Hf3ZrO8 (space group Pmm2)
functional: HSE06@PBE
computed bandgap: 6.4 eV

hexagonal sodium antimonide
functional: HSE06@PBE
computed minimum vertical band gap: 1.009 eV
experiment: band gap 1.1 eV (α)

NaGa4 (space group I4/mmm), -3.6% biaxial strain in the (001) plane
functional: PBE
lowest zone-centre optic mode frequency (negative when imaginary): 63.71 cm⁻¹

CoNi3Si8 (space group Pmmm), +2.25% shear strain between [001] and [100]
functional: LDA
remark: doubtful: the result may have an error that comes from the set-up or the analysis
longest Si–X distance (X = first-shell neighbor): 2.687 Å

stishovite (silicon dioxide) (space group No. 136), at 9 GPa
functional: PBEsol
volume per atom: 8 Å³/atom
experiment: SiO2 (P42/mnm) at ambient pressure: volume 7.79 Å³/atom (diffraction)

NaHP2O6 (space group No. 155)
functional: PBE+D3(BJ)
computed minimum vertical band gap: 1.855 eV

ordered LiGa0.5Al0.5O2 (space group No. 12), +2% biaxial strain in the (001) plane, other dimensions held
functional: PBE
remark: doubtful
mh* (harmonic average over directions): 1.248 m₀

hexagonal close-packed elemental silver, -2% biaxial strain in the (0001) plane
functional: PET-OMat-S (machine-learned potential)
lowest zone-centre optic mode frequency (negative when imaginary): 57.50 cm⁻¹

ordered Zn0.5Cd0.5SnO3 (space group No. 146)
functional: PBEsol
mh* (harmonic average over directions): 2.388 m₀

rock-salt thallium(I) bromide
functional: r²SCAN
remark: without LO-TO splitting
highest Γ-point phonon frequency: 57 cm⁻¹
experiment: TlBr (Pm-3m): zone-centre TO phonon 43 cm⁻¹ (table mostly at 300 K)

ZrPtS4 (space group No. 10)
functional: PBE0@PBE
computed bandgap: 1.8 eV

Nb4ZrN5 (space group No. 166), at 6 GPa
functional: PBE
mean density of states in a window of roughly ±0.2 eV centred on EF: 0.420 states/eV per atom

HCrO2 (space group Pmn21)
functional: PBE+U
remark: not the ground state
magnetic moment per atom: 0.8 Bohr magnetons per atom

H2Hg2SiO5 (space group No. 44)
functional: PBEsol
electron effective mass m*: 0.31 m₀

Fe2PtNi5 (space group No. 123), -0.5% uniaxial strain along [001]
functional: PET-OMat-S (machine-learned potential)
volume per atom: 12 Å³/atom

TaNb5C5 (space group No. 8)
functional: PET-OMat-S (machine-learned potential)
lowest zone-centre optic mode frequency (negative when imaginary): 148.7 cm⁻¹